α-strontium by r²SCANh => volume 57.6 Å^3/atom [experiment: volume 56.32 Å³/atom (diffraction)]